{"compound": "GaNi₄Sr", "space_group": "P6̄m2", "method": "DFT-PBEsol", "volume [Å³/atom]": 14.5}
{"compound": "GaNH₃F₃", "space_group": "Aem2", "method": "at 532 nm, r2SCAN carried to HSE06's gap by Miller's rule", "d for like polarisations at 532 nm in the best direction [pm/V]": 0.47, "powder's d at 532 nm [pm/V]": 0.39, "phase-matched d²/n³ at 532 nm [pm²/V²]": 0.00, "largest phase-matched effective d at 532 nm [pm/V]": 0.00}
{"compound": "CuPd₂H₂", "space_group": "I4/mmm", "method": "DFT (r2SCAN)", "volume [Å³/atom]": 9.4}
{"compound": "LiSbP₂Se₆", "space_group": "P3̄1c", "method": "DFT (r2SCAN)", "static dielectric constant": 20.2}
{"compound": "TaBaO₃", "space_group": "Pm3̄m", "method": "DFT (r2SCAN)", "volume [Å³/atom]": 13.7}
{"compound": "YO₂H₂Br", "space_group": "P2₁/m", "method": "DFT (r2SCAN)", "density-of-states mass of the electrons [mₑ]": 1.28, "electron mass in the lightest direction [mₑ]": 0.88, "electron mass in the heaviest direction [mₑ]": 2.51, "electrons' distance to the next band at their edge [eV]": 0.77, "density-of-states mass of the holes [mₑ]": 2.56, "hole mass in the lightest direction [mₑ]": 0.69}
{"compound": "Sn₂SO₄F₂", "space_group": "C2/c", "method": "TASK", "theoretical excess of the least direct gap over the band gap in TASK [eV]": 0.17}
{"compound": "Hg₃Sb₂O₆", "space_group": "P3̄1m", "method": "r2SCAN+rVV10", "formation energy [eV/atom]": -1.05}
{"compound": "CuTi₄Ge", "space_group": "I422", "method": "DFT (r2SCAN)", "volume [Å³/atom]": 16.0}
{"compound": "RuTiScB₂", "space_group": "Pmc2₁", "method": "DFT (r2SCAN)", "resistivity at 300 K [μΩ cm]": 19.2}
{"compound": "NbSc₃H₈", "space_group": "I4/mmm", "method": "DFT (r2SCAN)", "volume [Å³/atom]": 8.6}
{"compound": "TaBaO₂N", "space_group": "Pmc2₁", "method": "the Wannier-Mott model (on r2SCAN's masses and permittivity)", "binding energy of the exciton by the Wannier-Mott model [eV]": 0.153, "radius of the exciton by the Wannier-Mott model [Å]": 7.8}
{"compound": "PtPdBa₂", "space_group": "Pmma", "method": "DFT (r2SCAN)", "volume [Å³/atom]": 30.8}
{"compound": "Ti₅Cs₂O₁₁", "space_group": "C2/m", "method": "DFT (r2SCAN)", "formation energy [eV/atom]": -3.14}
{"compound": "CaMg2As2", "space_group": "P-3m1", "method": "G0W0 from r2SCAN", "least direct gap by G0W0 from r2SCAN [eV]": 2.91, "excess of the least direct gap over the band gap by G0W0 from r2SCAN [eV]": 0.44}
{"compound": "Y₂SiCl₂", "space_group": "R3̄m", "method": "r2SCAN+rVV10", "density [g/cm³]": 3.52, "energy above competing phases [meV/atom]": -16, "cohesive energy [eV/atom]": 5.09}
{"compound": "Pd₄Na₃As₄", "space_group": "Pmmm", "method": "DFT (r2SCAN)", "mean ε2 of the transitions between bands from 800 to 2500 nm": 29.3, "mean absorption of a small sphere in water from 700 to 1350 nm [μm² per μm³]": 9.1, "mean absorption of a small sphere in water from 400 to 700 nm [μm² per μm³]": 28.8}
{"compound": "ThLaB₂N₂", "space_group": "C2/m", "method": "DFT (r2SCAN)", "formation energy [eV/atom]": -1.30}
{"compound": "8H hexagonal perovskite Nb₃Ba₄LiO₁₂", "method": "hybrid DFT (HSE06)", "theoretical band gap [eV]": 4.16}
{"compound": "Ni5InP", "space_group": "P4/mmm", "method": "PBEsol with the coupling to phonons", "Sommerfeld coefficient γ [mJ/(mol K²)]": 3.77}
{"compound": "MoSeS", "space_group": "P6̄m2", "experiment": "MoSeS (P3m1): optical gap 1.68 eV (film, 1 layer, photoluminescence)", "method": "HSE06+D3", "theoretical band gap [eV]": 1.33}
{"compound": "ZnGa2TiN4", "space_group": "P3m1", "method": "DD-r2SCANH with spin-orbit coupling", "excess of the least direct gap over the band gap by DD-r2SCANH [eV]": 0.21}
{"compound": "K₂RbTe₃", "space_group": "Cmcm", "method": "a learned potential, which relaxed it where DFT didn't", "volume, as a learned potential alone relaxes it [Å³ per atom]": 42.22, "formation energy, as a learned potential alone relaxes it [eV per atom]": -0.964, "energy above rivals, as a learned potential alone relaxes it [meV per atom]": 21}
{"compound": "BaKTeBr", "space_group": "R3m", "method": "DFT (r2SCAN)", "theoretical band gap [eV]": 2.06}
{"compound": "AuSiAs", "space_group": "Cmc2₁", "method": "DFT (r2SCAN)", "density [g/cm³]": 7.18, "cohesive energy [eV/atom]": 3.70, "states at Fermi level [per eV per atom]": 0.023}
{"compound": "TaMg₄Li₃O₈", "space_group": "Cm", "method": "DFT (r2SCAN)", "density [g/cm³]": 4.81, "energy above competing phases [meV/atom]": 38, "cohesive energy [eV/atom]": 5.45}
{"compound": "PdCa₂H₄", "space_group": "I4/mmm", "method": "DFT (r2SCAN)", "volume [Å³/atom]": 12.3}
{"compound": "Ir₂RuNi", "space_group": "I4/mmm", "method": "DFT-PBEsol", "volume [Å³/atom]": 13.1}
{"compound": "PdLi", "space_group": "P6̄m2", "method": "DFT (r2SCAN)", "magnetic moment [μB/atom]": 0.00}
{"compound": "Be2PH2Cl3", "space_group": "C2", "method": "time-dependent LDA", "main peak of electron energy loss by TDDFT [eV]": 20.0}
{"compound": "Al₈Ca₃B₁₂", "space_group": "P4/mmm", "method": "DFT-PBEsol", "magnetic moment [μB/atom]": 0.00}
{"compound": "RhAgS₂", "space_group": "P2₁/m", "method": "DFT (r2SCAN)", "electronic permittivity": 12.07, "lowest optical vibration at Γ [cm⁻¹]": 31, "highest vibration at Γ, with the longitudinal shift [cm⁻¹]": 397}